First-principles data

According to DFT-LDA, LaMnZn2 [P4/mmm, tetragonal] (-1% [100] uniaxial strain) has a density of electronic states g(E) within roughly 0.2 eV on either side of the Fermi level of 0.757 states/eV per atom, a degree of spin polarisation around EF of -14.46 % and a maximum site-projected spin moment of 3.592 μB.

At the rev-vdW-DF2 level, Cu3O4Pb [Cm, monoclinic] (lattice parameters set to Sn3PbO4 values) shows a density of electronic states g(E) within roughly 0.2 eV on either side of the Fermi level of 0.769 states/eV per atom, a degree of spin polarisation around EF of -7.54 % and a maximum site-projected spin moment of 0.215 μB.

At the revTPSS level, Al3Ru2Ti3 [Pmm2, orthorhombic] shows a density of electronic states g(E) within roughly 0.2 eV on either side of the Fermi level of 0.763 states/eV per atom, a degree of spin polarisation around EF of -2.92 % and a maximum site-projected spin moment of 0.295 μB.

At the SCAN level, IrMo [P-3m1, trigonal] (lattice parameters set to RuIr values) shows a density of electronic states g(E) within roughly 0.2 eV on either side of the Fermi level of 0.759 states/eV per atom and an average band velocity magnitude at EF of 5.073 10⁵ m/s.

According to DFT (PBEsol), AlCr2CuSe6 [R3, rhombohedral] has a density of electronic states g(E) within roughly 0.2 eV on either side of the Fermi level of 0.554 states/eV per atom, a degree of spin polarisation around EF of 51.70 % and a maximum site-projected spin moment of 2.521 μB.

According to DFT (PBE), Pb7Pt2Sn [Cm, monoclinic] (remark: doubtful: the k-mesh, or the interpolation on it, may be too coarse) has a density of electronic states g(E) within roughly 0.2 eV on either side of the Fermi level of 0.532 states/eV per atom.

At the DFT-LDA level, Hf2P [P-62m] shows a density of electronic states g(E) within roughly 0.2 eV on either side of the Fermi level of 0.673 states/eV per atom.

At the DFT (PBEsol) level, PtCo2Si6 [P-3m1] shows a density of electronic states g(E) within roughly 0.2 eV on either side of the Fermi level of 0.256 states/eV per atom.

According to DFT (PBEsol), zinc-blende GaBi [F-43m] has a density of electronic states g(E) within roughly 0.2 eV on either side of the Fermi level of 0.108 states/eV per atom.

According to WC, AlCo [R-3m, rhombohedral] has a density of electronic states g(E) within roughly 0.2 eV on either side of the Fermi level of 0.924 states/eV per atom, an average band velocity magnitude at EF of 3.282 10⁵ m/s, a degree of spin polarisation around EF of -40.43 % and a maximum site-projected spin moment of 0.701 μB.

At the DFT (PBE) level, Fe2P-type Mn2P [P-62m] (on the lattice of Ru2P) shows a density of electronic states g(E) within roughly 0.2 eV on either side of the Fermi level of 0.829 states/eV per atom, a degree of spin polarisation around EF of -44.82 % and a maximum site-projected spin moment of 2.963 μB. Measurements on unstrained Mn2P (P-62m) find an ordered moment of 0.84 μB (powder, for Mn, neutron diffraction).

According to PBE+D2, antiperovskite AlCFe3 has a density of electronic states g(E) within roughly 0.2 eV on either side of the Fermi level of 0.907 states/eV per atom, a degree of spin polarisation around EF of -61.66 % and a maximum site-projected spin moment of 1.022 μB.

According to DFT (PBEsol), YPt [Pnma] (on the lattice of YNi) has a density of electronic states g(E) within roughly 0.2 eV on either side of the Fermi level of 0.563 states/eV per atom.

At the DFT (PBE) level, AlCdHg4Sr2 [R-3m, rhombohedral] shows a density of electronic states g(E) within roughly 0.2 eV on either side of the Fermi level of 0.438 states/eV per atom, a Hill shear modulus of 4.41 GPa, a Young's modulus (Voigt–Reuss–Hill average) of 12.68 GPa, an elastic constant C11 of 39.41 GPa, an elastic constant C12 of 30.84 GPa and an elastic constant C13 of 30.70 GPa.

According to DFT (PBEsol), TiW3 [R-3m] has a density of electronic states g(E) within roughly 0.2 eV on either side of the Fermi level of 0.865 states/eV per atom, an average band velocity magnitude at EF of 4.791 10⁵ m/s, a direction-averaged Drude plasma frequency of 6.668 eV, an intraband plasma energy for polarisation parallel to the basal plane of 6.432 eV, a bare c-axis plasma frequency ωp,c of 7.116 eV and a ρ × λ (directional average) of 6.847 10⁻¹⁶ Ω m².

At the DFT-LDA level, InBP2 [R3m] shows a density of electronic states g(E) within roughly 0.2 eV on either side of the Fermi level of 0.104 states/eV per atom.